First-principles data

Calculations on trigonal Cd2ZnSSe2(11-20) (P3m1) (6.2 Å thick layer) with r2SCAN yield an electron affinity of 3.87 eV.
Calculations on the neutral point defect Vac_Ta (site 2 of 2) in tetragonal HfTa3C4 (I4/mmm) (32-atom host supercell, chemical potentials taken from the elemental phases) with HSE06 (remark: doubtful: it includes the strain energy of another functional's geometry) yield a defect formation energy of 5.29 eV.
With PBEsol, we obtain for the neutral point defect Vac_Sb in tetragonal Ga4As3Sb (I-42m) (40-site supercell) (remark: doubtful: the moment doesn't fit the electron count, so bands are partly filled on this k-mesh) a calculated widest gap near the Fermi level of 0.394 eV and a calculated gap between filled and empty levels of 0.000 eV. Experiment gives GaAs0.75Sb0.25 (alloy, F-43m) a band gap of 1.08 eV (film, 300 K, photoemission).
With PET-OMat-S (machine-learned potential), we obtain for Ni3Au2CuSn6 (P-3m1) an elastic constant C44 of 47.30 GPa, a Poisson's ratio (Hill average) of 0.323, a longitudinal speed of sound in a polycrystal of 3.847 km/s, a transverse speed of sound in a polycrystal of 1.967 km/s and an elastic Debye temperature of 243.8 K.
Calculations on the point defect Sc_Al in tetragonal AlN (aluminium nitride) (P42/mnm) (1 out of 32) with GW (G0W0@PBEsol) yield a calculated widest gap near the Fermi level of 5.206 eV and a calculated gap between filled and empty levels of 5.206 eV. Experimentally, undoped AlN (2H, P63mc) has a band gap of 6.2 eV (direct).
With SOGGA, we obtain for orthorhombic La2NiO4 (Cmce) (remark: doubtful: the moment doesn't fit the electron count, so bands are partly filled on this k-mesh) a largest spin moment on one atom of 1.043 μB. Experimentally, it has an ordered moment of 1.7 μB (for Ni, roughly, by neutron diffraction).
With HISS, we obtain for orthorhombic SrAu2SiSe4(010) (I222) (7.7 Å thick layer) an electron affinity of 3.60 eV.
With HISS, we obtain for hexagonal RuAl6Si2(10-10) (P-62m) (5.8 Å thick layer) a calculated band gap of 0.00 eV.
With r²SCAN+rVV10, we obtain for the neutral point defect Vac_Ag (13-fold site) in hexagonal Ag2Sn (P-62m) (27-atom supercell, Sn-rich conditions) a defect formation energy of 0.19 eV.
Calculations on the (100) surface of SrMnRhGe2 (I-4m2) (4.1 Å film) with HSE06 yield a work function of 3.32 eV.
Calculations on the point defect Bi_Te (site 1 of 3) in monoclinic Ca6SeTe5 (C2/m) (1 out of 20) with SOGGA11-X (remark: doubtful) yield a calculated widest gap near the Fermi level of 2.178 eV.
With PET-OMat-S (machine-learned potential), we obtain for hexagonal Fe6SiGe2 (P-62m) a bulk modulus of 142 GPa.
With PBEsol, we obtain for hexagonal NaO (disodium peroxide) (P63/mmc) a mean electron mass of 0.72 m_e.
With PBEsol, we obtain for the neutral point defect Si_Mg (next to 2 Mg, 8 Rh and 4 Si) in orthorhombic Mg2Rh3Si (Cmmm) (36-site supercell) a density of states within about 0.4 eV of the Fermi level of 0.213 states/eV per atom.
Calculations on orthorhombic Ag2CdPbTe4 (Fmm2) with r2SCAN yield a volume of 34.8 Å³/atom.
Calculations on Co substituting for Mn in La2MnPt4Si3 (P-4m2) (1 in 4) with PBEsol (remark: not the ground state) yield a density of states within about 0.4 eV of the Fermi level of 0.650 states/eV per atom, a spin polarisation near the Fermi level of -6.75 %, a net spin moment of the cell of 12.71 μB and a largest spin moment on one atom of 3.438 μB.
Calculations on tetragonal Zr2PdAl(110) (P4/mmm) (6.4 Å thick layer) with r2SCAN yield a mean distance to the nearest neighbour of 2.844 Å, a distance between the film's outermost nuclei of 4.282 Å and a shortest distance between two atoms of 2.812 Å.
With r2SCAN, we obtain for tetragonal PtZn3(100) (I4/mmm) (7.5 Å thick layer) (remark: doubtful) a density of states within about 0.2 eV of the Fermi level of 0.238 states/eV per atom.
With BEEF-vdW, we obtain for the point defect Hg_Na (6-fold site) in monoclinic Na2ZnGe2S6 (Cc) (1 out of 8) a net spin moment of the cell of 0.998 μB and a largest spin moment on one atom of 0.310 μB.
With HSE06, we obtain for a neutral Pd vacancy (next to 6 Bi) in BaPd2Bi3 (R-3m) (24-atom cell, from the pure elements) (remark: doubtful: it includes the strain energy of another functional's geometry) a defect formation energy of 1.78 eV.
Calculations on Ti2InN MAX phase(10-10) (7.9 Å thick layer) with LDA yield a work function of 3.61 eV.
Calculations on monoclinic MgAg8Sn2(110) (C2/m) (7.9 Å thick layer) with WC (remark: doubtful: it includes the strain energy of another functional's geometry) yield a surface energy of 1.17 J/m2.
Calculations on hexagonal Ni2Cu3Al3 (P-62m) with MS-B86bl (remark: doubtful: the k-mesh, or the interpolation on it, may be too coarse) yield a density of states within about 0.2 eV of the Fermi level of 0.284 states/eV per atom.
With HSE06, we obtain for the (11-20) surface of KUF6 (R-3) (3.8 Å film) a net moment of 0.12 μB/atom.
Calculations on a neutral O interstitial in K2ZnF4 (I4/mmm) (35-atom cell, from the pure elements) with r2SCAN yield a defect formation energy of 2.48 eV.
With rVV10, we obtain for a sheet of Zr3VTe8 (R-3m) (1 layer) a work function of 5.10 eV.
Calculations on Mg2ZrTiO6 (P21/c) with r2SCAN (remark: doubtful) yield a mean electron mass of 1.24 m_e.
With MACE-MPA-0 (machine-learned potential), we obtain for orthorhombic Ti3Co2IrRh3Al3 (Imm2) (remark: doubtful: it relaxed to a cell whose proportions differ from the given one's by over 8%) a bulk modulus of 207 GPa.
Calculations on tetragonal PoGa2Se4(100) (I4/m) (7.5 Å thick layer) with HSE06 yield an ionization energy of 6.19 eV.
Calculations on the (100) surface of Au3Ag2In2 (C2/m) (11.8 Å film) with MACE-MPA-0 (machine-learned potential) yield a surface energy of 0.55 J/m2.
Calculations on cubic Fr2TlAlF6(110) (Fm-3m) (9.6 Å thick layer) with HSE06 yield a calculated band gap of 5.45 eV.
Calculations on the point defect Hf_Bi in rhombohedral bismuth iron oxide (R3c) (1 out of 6) with PBEsol (remark: doubtful) yield a net spin moment of the cell of 0.069 μB and a largest spin moment on one atom of 3.520 μB.